copper beryllium oxide (CuBe<sub>4</sub>O<sub>5</sub>) (P-4m2, no. 115) was studied in r2SCAN+U, with HSE06's ε∞, where its static permittivity equals 7.2. IO<sub>4</sub>Y<sub>3</sub> (P4/mmm, no. 123) was studied in r2SCAN, where its volume equals 18.0 Å³ per atom. Within r2SCAN, zirconium aluminum nitride (Zr<sub>3</sub>Al<sub>3</sub>N) (Fd-3m, no. 227) (spin-orbit: if heavy) is found to have a phonon-limited resistivity at 300 K along the best direction in r2SCAN, with any correction for spin-orbit coupling of 74.14 μΩ cm, a ratio of the highest to the lowest resistivity by direction in r2SCAN, with any correction for spin-orbit coupling of 1.00, a phonon-limited resistivity at 77 K by Ziman's formula in r2SCAN, with any correction for spin-orbit coupling of 7.72 μΩ cm, a rise of the phonon-limited resistivity with temperature at 300 K in r2SCAN, with any correction for spin-orbit coupling of 0.402 % per K, a Drude lifetime of the electrons at 300 K of 11.1 fs and a plasma energy in r2SCAN of 2.44 eV. Within derived from AMSET without the carriers' screening of phonons (r2SCAN's bands fitted to HSE06's, with spin-orbit coupling), and from the phonons' Boltzmann equation (r2SCAN+rVV10), ordered KIn<sub>0.5</sub>Ga<sub>0.5</sub>Sn<sub>2</sub> (Cc, no. 9) (temperature: 300) is found to have a peak figure of merit with electrons at 900 K for the lattice scaled from 300 K of 4.78. vanadium(III) oxide (C2/c, no. 15) was studied in r2SCAN+U, where its volume equals 10.1 Å³ per atom. When it is measured, the volume is 10.01 Å³/atom (diffraction). KGaSe2 (I-4m2) was studied in HSE06+D3, where its volume equals 24.9 Å³ per atom. Within LDA, LaPtO (Cmcm) is found to have a volume of 18.6 Å³ per atom. As<sub>2</sub>CuO<sub>6</sub>Zn<sub>2</sub> (Pbam, no. 55) (temperature: 300) was studied in Boltzmann equation in r2SCAN+U (remark: without scattering by spins), where its mean lattice thermal conductivity at 300 K by the Boltzmann equation in r2SCAN+U equals 1.61 W/(m K), its lattice thermal conductivity in its worst direction at 300 K by the Boltzmann equation in r2SCAN+U equals 1.40 W/(m K) and its ratio of the best direction's lattice thermal conductivity to the worst's at 300 K by the Boltzmann equation in r2SCAN+U equals 1.33. sodium manganese boride (NaMnB<sub>4</sub>) (Pbam, no. 55) was studied in r2SCAN, where its energy of formation equals -0.07 eV per atom. BeS<sub>3</sub>Si (C222, no. 21) was studied in r2SCAN+rVV10, where its volume equals 17.7 Å³ per atom. lanthanum silver oxysulfide (P4/nmm, no. 129) was studied in TASK, where its calculated excess of the least direct gap over the band gap in TASK equals 0.00 eV. Within r2SCAN, AsLiO<sub>5</sub>Pt (P-1, no. 2) is found to have a shear modulus of 43 GPa and a Young's modulus of 111 GPa. copper titanium niobium oxide (Cu<sub>2</sub>Ti<sub>3</sub>Nb<sub>2</sub>O<sub>12</sub>) (P-1, no. 2) (spin polarization neglected) was studied in HSE06, where its energy of formation equals -2.58 eV per atom. Within linear response in r2SCAN, scandium copper silicide (Sc<sub>2</sub>CuSi<sub>3</sub>) (P-6m2, no. 187) (spin-orbit: if heavy) is found to have an electron-phonon coupling λ of 0.39. ordered Mg<sub>0.5</sub>Hg<sub>0.5</sub>SiP<sub>2</sub> (I-4, no. 82) (carriers: both) was studied in a thermal average over PBEsol's bands (fitted to HSE06's, with spin-orbit coupling), where its electrons' conductivity mass on HSE06's bands equals 0.410 mₑ and its holes' conductivity mass on HSE06's bands equals 0.822 mₑ. F<sub>28</sub>H<sub>8</sub>K<sub>10</sub>N<sub>2</sub>NaRhZn<sub>6</sub> (P1, no. 1) was studied in r2SCAN+rVV10, where its density equals 3.49 g/cm³ and its cohesive energy equals 3.84 eV/atom. Within r2SCAN, the Zr-Zn compound Zr<sub>5</sub>Zn<sub>2</sub> (I4/mmm, no. 139) is found to have a density of 6.70 g/cm³, an energy above competing phases of 25 meV/atom, a cohesive energy of 4.63 eV/atom and a states at Fermi level of 1.02 per eV per atom. Zn4H2SCl4 (Cmc21) was studied in HSE06, where its calculated band gap equals 5.26 eV. Within HSE06 with independent particles, at long wavelengths, lutetium bismuth oxide (LuBi<sub>3</sub>O<sub>6</sub>) (R3, no. 146) (wavelength: 193) is found to have a long-wave refractive index by independent particles on HSE06's bands of 2.29 and a long-wave birefringence by independent particles on HSE06's bands of 0.034. Within HSE06, YB3O6 (Cc) (no spin) is found to have an energy of formation of -2.78 eV per atom. Within r2SCAN+rVV10, ErGa (Cmcm) is found to have a spin polarisation of the current, negative for the minority spin of 36 %, a root-mean-square Fermi velocity of 4.38 10⁵ m/s, a lowest plasma frequency of any direction of 2.83 eV, a resistivity times mean free path of 19.3 10⁻¹⁶ Ω m², a resistivity times mean free path, along the best axis of 14.6 10⁻¹⁶ Ω m² and a resistivity times mean free path, along the worst axis of 27.4 10⁻¹⁶ Ω m². The (101) surface of Li2CN2 (I4/mmm) was studied in r2SCAN, where its ionization potential equals 4.71 eV. Ca<sub>2</sub>Cl<sub>2</sub>O (Ibam, no. 72) was studied in r2SCAN, where its electrons' distance to the next band at their edge equals 1.41 eV, its holes' least distance to the next band, among the states near their edge equals 0.21 eV, its hole mass in the lightest direction equals 1.31 mₑ, its distance from the holes' edge to the other spin's equals 0.00 eV and its holes' distance to the next band at their edge equals 0.35 eV. The (121) surface of lanthanum dicarbide (Immm, no. 71) was studied in r2SCAN+rVV10, where its work function equals 2.35 eV. Within r2SCAN, barium palladium germanide (Ba<sub>4</sub>Pd<sub>2</sub>Ge) (I-42d, no. 122) is found to have a calculated least direct gap of 0.45 eV. lithium hafnium nitride (LiHf<sub>3</sub>N<sub>4</sub>) (I-43m, no. 217) was studied in r2SCAN, from the optical spectrum, where its plasma energy of the free electrons equals 3.43 eV. Within r2SCAN, the (110) surface of sodium calcium lanthanum telluride (Na<sub>6</sub>CaLaTe<sub>2</sub>) (P4/nmm, no. 129) is found to have a surface energy of 0.30 J/m². The (001) surface of Ag2CdSiTe3S (Cm) was studied in r2SCAN+rVV10, where its surface energy equals 0.37 J/m². Within r2SCAN, from the Fermi surface, Cu6Zn6Al (I4/mmm) is found to have a mean plasma frequency of 8.31 eV. Within r2SCAN+U, lithium chromium fluoride (Li<sub>6</sub>CrF<sub>8</sub>) (I4/mmm, no. 139) is found to have a density of 2.91 g/cm³. Within r2SCAN+U, HfVO3 (R3c) (temperature: 300) (remark: without scattering by spins) is found to have a lattice thermal conductivity in its best direction at 300 K by the Boltzmann equation in r2SCAN+U of 21.82 W/(m K), a mean lattice thermal conductivity with one isotope of each element at 300 K by the Boltzmann equation in r2SCAN+U of 19.14 W/(m K), a lattice thermal conductivity along a at 300 K by the Boltzmann equation in r2SCAN+U of 17.67 W/(m K), a lattice thermal conductivity along b at 300 K by the Boltzmann equation in r2SCAN+U of 17.67 W/(m K) and a lattice thermal conductivity along c at 300 K by the Boltzmann equation in r2SCAN+U of 21.82 W/(m K). lanthanum rhodium iridium oxide (La<sub>2</sub>RhIrO<sub>6</sub>) (C2/m, no. 12) was studied in r2SCAN, where its bulk modulus equals 199 GPa.